According to DFT (PBEsol), CaRu₂Zr₂ (space group #139) has an electronic DOS in a window of about ±0.2 eV centered on the Fermi energy of 0.649 states/eV per atom, a shear modulus (VRH average) of 20.69 GPa, a Young's modulus (Voigt–Reuss–Hill average) of 58.43 GPa, an elastic tensor component C11 of 135.5 GPa, an elastic tensor component C12 of 104.1 GPa and an elastic tensor component C13 of 87.30 GPa. At the r2SCANh level, O₈SnSr₆ (space group #225) shows a calculated minimum direct band gap of 3.785 eV. According to PBEsol+D4+SOC, Br₄FrRb₃ (space group #65) has a cell volume per atom of 41.3 Å³ per atom. According to optB86b-vdW, Sn3O4 (space group P21/c) has a calculated band-gap energy of 1.93 eV. In experiments on Sn3O4 (P21/c), the band gap is 2.46 eV (powder, nanostructure, UV-vis diffuse reflectance). According to DFT (PBEsol), Cu₂In₂MgSe₅ (space group #8) has a frequency of the lowest Γ-point optical mode (negative values denote imaginary frequencies) of 36.59 1/cm. At the LAK level, Ca2ScIO6 (space group R3) (remark: doubtful: it includes the strain energy of another functional's geometry) shows a formation enthalpy of -2.45 eV/atom. According to HSE06 hybrid DFT, Bi₃O₄S₄Sb (space group #38) has a directionally averaged hole effective mass (harmonic mean) of 0.774 m_e. At the MACE-MPA-0 (machine-learned potential) level, Li₂Na₂O₄Zr (space group #12) shows a frequency of the lowest Γ-point optical mode (negative values denote imaginary frequencies) of 121.3 1/cm.